Simulation summary

Task: estimate the HISS result for SrPtP (strontium platinum phosphide) [P-6m2].
Answer: volume 22 Å³ per atom

Task: estimate the PBE0 result for In2SSe2 [Cc].
Answer: calculated band gap 2.6 eV

Q: What does DFT-PBEsol give for In2AlGaN3Sb [Cm]?
A: The energy of formation is -0.1 eV per atom.

Task: estimate the DFT-r2SCAN result for CsRbSbF5 [Amm2] (ε_biax = -0.8% in the (100) plane).
Answer: energy relative to the unstrained cell 0.245 meV/atom and mean in-plane stress, positive in tension -0.245 GPa

Q: What does DFT (LDA) give for intermetallic Ti2Sn [P63/mmc] (at p = 4 GPa) (remark: doubtful: the average over energy may be far from the value at the Fermi level itself, and can even change the other way)?
A: The density of states within about 0.2 eV of the Fermi level is 0.627 states/eV per atom.

Task: estimate the DFT-r2SCAN result for Tl2NaInF6 (thallium sodium indium fluoride) [I4/m].
Answer: bulk modulus 48 GPa

Task: estimate the DFT (LDA) result for intermetallic TiCo2Al2 [I4/mmm] (at p = 6 GPa).
Answer: calculated band gap 0.0 eV

Q: What does DFT-HSE06 give for intermetallic Mg2Pd2Ga [Immm] (remark: without LO-TO splitting)?
A: The top optical phonon is 286 cm⁻¹.

Task: estimate the Hartree-Fock result for NaSbSe2 [R-3m] (ε_biax = +0.75% in the (11-20) plane) (remark: without LO-TO splitting).
Answer: top optical phonon 204 cm⁻¹

Task: estimate the DFT-r2SCAN result for intermetallic LiScAgAl [F-43m].
Answer: density 4.605 g/cm³, mean distance to the nearest neighbour 2.797 Å, lattice constant a 6.458 Å and mean distance from the Ag site to its 8 nearest neighbours 2.797 Å

Q: What does DFT-HSE06 give for Hf2Zr2O [P-3m1] (remark: without LO-TO splitting)?
A: The top optical phonon is 429 cm⁻¹.

Task: estimate the LDA+U result for cuprous aluminum tetrabromide [I-4].
Answer: bulk modulus 17 GPa

Q: What does DFT-PBEsol give for ordered SrS0.5Te0.5 [P4/mmm]?
A: The lowest optical phonon at the zone centre (negative if imaginary) is 52.73 cm⁻¹.

Q: What does DFT-HSE06 give for LiCo2GaO4 [I-42m] (remark: not the ground state)?
A: The largest spin moment on one atom is 2.596 μB.

Task: estimate the MS-B86bl result for Ti2VC2Si [P-6m2].
Answer: calculated band gap 0.0 eV

Q: What does AM05 give for intermetallic CaLa2Ir [R3m] (at p = 4 GPa)?
A: The density of states within about 0.2 eV of the Fermi level is 1.119 states/eV per atom and the mean Fermi velocity is 2.706 10⁵ m/s.

Task: estimate the TM result for MnZn2CoSe4 (manganese zinc cobalt selenide) [P-42m].
Answer: net moment 1.0 μB per atom

Task: estimate the DFT-r2SCAN result for Na2SnCl4F2 [C2/m].
Answer: calculated band gap 3.2 eV

Task: estimate the PET-MAD-S 1.6 (machine-learned potential) result for BeMg2ZnSeTe3 [Amm2].
Answer: bulk modulus 45 GPa

Q: What does RPA@PBEsol give for intermetallic CoCu [Pm-3m] (remark: doubtful: it includes the strain energy of another functional's geometry)?
A: The energy of formation is 0.2 eV per atom.

Q: What does DFT (LDA) give for CrB-type titanium monoboride?
A: The volume is 10 Å³ per atom.
In the lab, TiB (Pnma) shows a volume of 10.67 Å³/atom (diffraction).

Q: What does DFT-PBEsol give for Cd3AsBr2Cl [Pm] (remark: without LO-TO splitting)?
A: The top optical phonon is 246 cm⁻¹.

Task: estimate the HSE06+BSE result for ordered Sn0.25Ge0.75O2 [Immm].
Answer: refractive index at 589 nm with excitons 2.021

Q: What does MACE-MPA-0 (machine-learned potential) give for intermetallic Mg2CdIr9 [Imm2]?
A: The transverse speed of sound in a polycrystal is 2.317 km/s and the elastic Debye temperature is 313.9 K.